Simulation summary

Calculations on As4SO3 [P1] with r2SCAN+D3(BJ) yield a formation energy per atom of -0.5 eV/atom.
Calculations on Zn4CaS4Se [No. 160] with r2SCAN yield a m_e* of 0.20 m_0.
With MACE-MPA-0 (machine-learned potential), we obtain for RuPdNi2Si2 [P4mm] a stiffness matrix element C44 of 92.14 GPa and a ν_H of 0.339.
With rVV10, we obtain for PtTi2S4Se2 [No. 12] (lattice fixed to that of Sn2PtS4Se2) a frequency of the lowest Γ-point optical mode (negative values denote imaginary frequencies) of -47.39 cm-1.
With PET-OMat-S (machine-learned potential), we obtain for Co2RuFeZr2Sc2 [No. 107] a compression modulus of 133 GPa.
With LDA, we obtain for L12 NbCo3 [Pm-3m] a mean atomic volume of 11 A^3/atom.
With HSE06, we obtain for cotunnite-type CaH2 [Pnma] a computed minimum direct band gap of 4.924 eV.
With r2SCAN, we obtain for Hg3SnSeTe3 [P4/mmm] a DOS within ~0.2 eV of E_F of 0.386 states/eV per atom.
With r2SCAN+D4, we obtain for Ag3AuS2 [R32] a mean atomic volume of 23 A^3/atom. Experiment gives Ag3AuS2 (P4132) a volume of 19.13 Å³/atom (diffraction).
With DD-PBE0, we obtain for Mg4CsPAs2 [No. 123] a computed VBM–CBM gap of 2.2 eV.
Calculations on PbZn4Se5 [Imm2] with PET-OMat-S+D3(BJ) (machine-learned potential) yield a formation energy per atom of -0.6 eV/atom.
Calculations on Mg3CdO4 [P3m1] with SevenNet-l3i5+D3(BJ) (machine-learned potential) (remark: without LO-TO splitting) yield an ω_max(Γ) of 623 cm-1.
With PBEsol, we obtain for Ti2Ru4IrAl3 [P4mm] a stiffness matrix element C33 of 394.3 GPa, a stiffness matrix element C44 of 103.1 GPa, a ν_H of 0.284, a polycrystalline longitudinal sound velocity of 6.406 km s⁻¹, a transverse wave speed c_T in a polycrystalline solid of 3.520 km s⁻¹ and a Debye temperature (elastic) of 489.2 K.
Calculations on BiSnIn2Au [No. 156] with r2SCAN yield a formation energy per atom of 0.0 eV/atom.
Calculations on Al3NiCa3Si2 [No. 189] with MACE-MPA-0 (machine-learned potential) (remark: without LO-TO splitting) yield an ω_max(Γ) of 297 cm-1.
Calculations on AlWO4 [No. 65] (under biaxial strain of +1% in the (001) plane) with PBEsol yield a frequency of the lowest Γ-point optical mode (negative values denote imaginary frequencies) of 161.8 cm-1.
Calculations on Nb3CuAu2Zn6 [Cmmm] (-3.6% uniaxial strain along [010]) with CHGNet 0.3.0 (machine-learned potential) yield a strain energy E_s of 1.749 meV per atom and a uniaxial stress (tension positive) of -0.878 GPa.
With HSE06, we obtain for Ga2ZnMgSr [No. 119] a DOS within ~0.2 eV of E_F of 0.385 states/eV per atom.
Calculations on Ba3InN3 [P63/m] with r2SCAN+SOC yield a computed minimum direct band gap of 0.649 eV.
With r2SCAN, we obtain for Mo3Rh2Pt [P4/mmm] (on the lattice of V3Rh2Pt) a computed VBM–CBM gap of 0.0 eV.
With HSE06, we obtain for RuAl2 [Fddd] (-1.5% uniaxial strain along [010]) a mean atomic volume of 13 A^3/atom.
With MS1, we obtain for Y3Te2Se [P-3m1] a formation energy per atom of -1.5 eV/atom.
With r2SCAN, we obtain for Mg2LaPt2 [I4/mmm] a computed VBM–CBM gap of 0.0 eV.
Calculations on Lu2Se3 [No. 15] with r2SCAN+SOC yield a total-energy difference E − E_R-3c of -4.73 meV per atom.